Compound; Space group; Functional; Result; measured
tetragonal platinum zinc antimonide (Pt12ZnSb3); P4/mmm, No. 123; r2SCAN; "average Pt Bader charge -0.33 e; average Zn Bader charge 0.78 e; average Sb Bader charge 1.08 e"; -
tetragonal Zr-Cr compound ZrCr2; I41/amd, No. 141; r2SCAN; volume 16.7 Å³ per atom; ZrCr2 (Fd-3m): volume 15.65 Å³/atom (diffraction)
YNi2Ga3; Cmcm; r2SCAN; "spectral reflectance R(λ) at 450 nm 48 %; spectral reflectance R(λ) at 550 nm 47 %; spectral reflectance R(λ) at 633 nm 50 %; spectral reflectance R(λ) at 650 nm 51 %"; -
TlCu2BrCl2; P21/m; r²SCAN+rVV10; "effective mass of electrons at an angle of 11° to the crystallographic c axis 0.44 m_0; me* along b 0.68 m_0; conduction-band effective mass 11° off the bc-plane normal 0.89 m_0"; -